{"formula": "titanium molybdenum carbide TiMoC2", "sg": "R-3m", "case": "+2.4% [0001] uniaxial strain", "xc": "PET-MAD-S 1.6 (machine-learned potential)", "V/N [Å³ per atom]": 10}
{"formula": "4H-ZnS", "case": "initial space group P63mc, form 1", "xc": "GGA-PBE", "V/N [Å³ per atom]": 20, "experiment": "volume = 19.81 Å³/atom (4-layer polytype, diffraction)"}
{"formula": "galena (PbS)", "case": "+1.2% [001] uniaxial strain", "xc": "PET-OMat-S (machine-learned potential)", "V/N [Å³ per atom]": 27, "experiment": "unstrained PbS (Fm-3m): volume = 25.86 Å³/atom (120 K, diffraction)"}
{"formula": "lithium chromium oxide LiCr3O8", "sg": "Pnnm", "case": "FM spin arrangement", "xc": "GGA-PBEsol", "V/N [Å³ per atom]": 12}
{"formula": "AlBiFe2O6", "sg": "R3", "case": "at 3 GPa", "xc": "GGA-PBE", "unit-cell parameter a [Å]": 5.233, "lattice parameter c [Å]": 13.99, "density ρ [g/cm³]": 6.660, "mean distance to the closest neighbouring atom [Å]": 1.974, "average of the 6 shortest interatomic distances from the Al site [Å]": 1.952}
{"formula": "CsI", "sg": "Fm-3m", "case": "-3% biaxial strain in the (001) plane", "xc": "PBE+D3(BJ)+SOC", "hole eff. mass (directional harmonic avg.) [m0]": 0.922, "strain-induced change in total energy [meV atom⁻¹]": 10.63, "average of the two in-plane principal stresses (tension taken as positive) [GPa]": -1.092}
{"formula": "hafnium nitride Hf8N5", "sg": "P-4m2", "xc": "r2SCAN meta-GGA", "calculated E_gap [eV]": 0.0}
{"formula": "molybdenum sulfide MoS2", "case": "two-dimensional (2D) nanosheet, uniaxial strain ε_xx = +3%, x ∥ shortest lattice vector", "xc": "PW91", "remark": "without LO-TO splitting", "highest Γ-point phonon frequency [1/cm]": 451}
{"formula": "barium lead titanium oxide BaPbTi2O6", "sg": "Pm", "case": "-0.5% (001) biaxial strain", "xc": "GGA-PBEsol", "V/N [Å³ per atom]": 12}
{"formula": "rokühnite (H4FeO2Cl2)", "xc": "AM05", "V/N [Å³ per atom]": 12, "experiment": "volume = 12.06 Å³/atom (diffraction)"}
{"formula": "iron chloride FeCl2", "sg": "C2/m", "xc": "r2SCAN+rVV10", "remark": "not the ground state", "largest single-site spin moment (m_max) [Bohr magnetons]": 3.592, "experiment": "FeCl2 (hexagonal, R-3m): ordered moment = 4.4 μB (for Fe, neutron diffraction)"}
{"formula": "indium aluminum nitride In2AlN3", "sg": "P3m1", "xc": "GW (G0W0 from PBE)", "calculated minimum direct band gap [eV]": 0.814}
{"formula": "rhombohedral Sb", "sg": "R-3m", "case": "-0.75% (10-10) biaxial strain", "xc": "GGA-PBEsol", "remark": "doubtful: the k-mesh, or the interpolation on it, may be too coarse", "DOS within ~0.2 eV of E_F [states/eV per atom]": 0.078}
{"formula": "lead hafnium tin oxide Pb2HfSnO6", "sg": "I4mm", "xc": "GGA-PBEsol", "CBM effective mass [m0]": 0.32}
{"formula": "Ag-Al compound AgAl", "sg": "Cmmm", "case": "5 GPa", "xc": "r2SCAN meta-GGA", "unit-cell parameter a [Å]": 2.858, "lattice constant b [Å]": 4.935, "lattice parameter c [Å]": 4.532, "density ρ [g/cm³]": 7.006, "mean distance to the closest neighbouring atom [Å]": 2.679, "min. Ag–1NN distance [Å]": 2.679}
{"formula": "ordered Mg0.75Zn0.25S", "sg": "Pm-3m", "xc": "GGA-PBE", "remark": "doubtful: the gap is so narrow that the bands may be crossed or inverted", "calculated E_gap [eV]": 0.1}
{"formula": "antiperovskite Fe3GaN", "sg": "Pm-3m", "case": "spins alternating (111) planes", "xc": "GGA-PBE", "V/N [Å³ per atom]": 11}
{"formula": "magnesium zinc oxide Mg4Zn3O7", "sg": "R-3m", "xc": "MACE-MPA-0 (machine-learned potential)", "bulk modulus B_0 [GPa]": 160}
{"formula": "In2AlGaN2As2", "sg": "Fmm2", "xc": "r2SCAN meta-GGA", "DOS within ~0.2 eV of E_F [states/eV per atom]": 0.219}
{"formula": "cubic GeTe", "sg": "Fm-3m", "xc": "GGA-PBE", "V/N [Å³ per atom]": 27, "experiment": "volume = 27.16 Å³/atom (diffraction)"}
{"formula": "GeSi2N4", "sg": "Imma", "case": "+1.2% [100] uniaxial strain", "xc": "GFN1-xTB (tight binding)", "V/N [Å³ per atom]": 9}
{"formula": "NbCo6Ge3Si3", "sg": "P6mm", "xc": "r2SCAN meta-GGA", "remark": "doubtful: it includes the strain energy of another functional's geometry", "E_f [eV/atom]": -0.3}
{"formula": "ruthenium nickel germanide RuNiGe4", "sg": "R-3m", "case": "+3% (11-20) biaxial strain", "xc": "GGA-PBE", "V/N [Å³ per atom]": 17}
{"formula": "SnGe4S4Se", "sg": "R3m", "xc": "DFT-LDA", "V/N [Å³ per atom]": 20}
{"formula": "Mo-Pt-Al compound Mo6PtAl", "sg": "Pm-3", "case": "+2.25% [111] uniaxial strain", "xc": "GGA-PBEsol", "unit-cell parameter a [Å]": 4.954, "density ρ [g/cm³]": 10.90, "mean distance to the closest neighbouring atom [Å]": 2.515, "min. Al–1NN distance [Å]": 2.743, "maximum distance from Al to its first-shell neighbors [Å]": 2.776, "average Poisson strain [%]": -0.710}
{"formula": "FeZnSn8", "sg": "C222", "xc": "GGA-PBEsol", "net magnetization [Bohr magnetons per atom]": 0.1}
{"formula": "BiScSeTe2", "case": "two-dimensional (2D) nanosheet", "xc": "r2SCAN meta-GGA", "remark": "doubtful: the k-points may have missed a band edge, or a crossing of bands", "calculated E_gap [eV]": 0.9}
{"formula": "HfZrMo2O8", "sg": "C222", "xc": "GGA-PBEsol", "density ρ [g/cm³]": 6.109, "mean distance to the closest neighbouring atom [Å]": 2.020, "unit-cell parameter a [Å]": 5.542, "lattice constant b [Å]": 10.44, "lattice parameter c [Å]": 5.542, "average of the 6 shortest interatomic distances from the Mo site [Å]": 2.027}
{"formula": "PbGe2SiO8", "sg": "C2", "case": "+1% [100] uniaxial strain", "xc": "GGA-PBE", "strain-induced change in total energy [meV atom⁻¹]": 0.001, "uniaxial stress σ (positive in tension) [GPa]": 0.199}
{"formula": "ZrSnSe4", "case": "sheet, on the lattice of ZrSnS4", "xc": "AM05", "workfunction [eV]": 5.6}
{"formula": "NbNiSi", "sg": "Pnma", "xc": "GGA-PBE", "calculated gap between occupied and unoccupied bands at the sampled k-points (may overestimate the band gap, reported as 0 below 0.1 eV) [eV]": 0.00}
{"formula": "Co-Pt-Pd-Ni compound Co2PtPdNi4", "sg": "Pmmm", "xc": "GGA-PBE", "remark": "doubtful: it includes the strain energy of another functional's geometry", "E_f [eV/atom]": 0.0}